Simulation summary

At the GFN1-xTB (tight binding) level, hexagonal close-packed Rh (at 4.5 GPa) shows a V/N of 14.1 Å³ per atom. Measurements on Rh (Fm-3m) at ambient pressure find a volume of 13.75 Å³/atom (diffraction).

According to rev-vdW-DF2, orthorhombic AlCuSe₂ (space group Amm2, orthorhombic) (biaxially strained by -1% in the (001) plane) has a V/N of 20.1 Å³ per atom. Measurements on unstrained AlCuSe2 (I-42d) find a volume of 21.54 Å³/atom (diffraction).

According to SevenNet-l3i5 (machine-learned potential), tetragonal ordered SnSe₀.₅Te₀.₅ (space group P4/mmm, tetragonal) (at 1.5 GPa) has a V/N of 29.3 Å³ per atom.

According to DFT-PBEsol, monoclinic BN₆Sc₂Y₃ (space group P2/m, monoclinic) has a V/N of 12.4 Å³ per atom.

At the DFT-PBE level, ZrTaCN (space group P3m1) (-1% biaxial strain in the (0001) plane) shows a V/N of 11.5 Å³ per atom.

At the DFT-PBE level, wurtzite AsGa ([0001] axis strained uniaxially by +3.6%) shows a V/N of 24.6 Å³ per atom. When unstrained AsGa (F-43m) is measured, the volume is 22.59 Å³/atom (diffraction).

According to DFT-PBE, orthorhombic C₂Li₂Ni₃ (space group Pbam, orthorhombic) has a V/N of 8.9 Å³ per atom.

According to DFT (LDA), Cu2ZnSnSe4 (space group I-42m) (-1% uniaxial strain along [001]) has a V/N of 22.1 Å³ per atom. Measurements on unstrained Cu2ZnSnSe4 (I-42m) find a volume of 22.93 Å³/atom (diffraction).